Calculated properties

crystal	symmetry	theory	volume [Å³ per atom]	measured
NPtSr4	C2/c, monoclinic	DFT (r2SCAN)	30.2	-
AcLi2N4Re	Pmn21, orthorhombic	DFT (r2SCAN)	13.7	-
Ca2Cu4Ga3Ni	P-4m2, tetragonal	DFT (r2SCAN)	16.8	-
Rb2MgBrCl3	Immm	r2SCAN+rVV10	29.9	-
Pt5Ru	P4/mmm, tetragonal	DFT (r2SCAN)	15.0	-
IrLa3Ni2Zn3	P-62m, hexagonal	DFT (r2SCAN)	20.2	-
CuAuGa2	Imm2	DFT (r2SCAN)	16.0	-
Cl6Cu4FV	Cm, monoclinic	r2SCAN+U	21.1	-
InRh5Ti4	P4/mmm, tetragonal	DFT (r2SCAN)	15.1	-
CoCs2Cu3F10	P-1, triclinic	r2SCAN+U	15.5	-
K4Al2Nb11O20F	I4/mmm	DFT (r2SCAN)	12.9	volume = 12.83 Å³/atom (diffraction)
MoS4Te2W2	P3m1, trigonal	r2SCAN+rVV10	20.9	-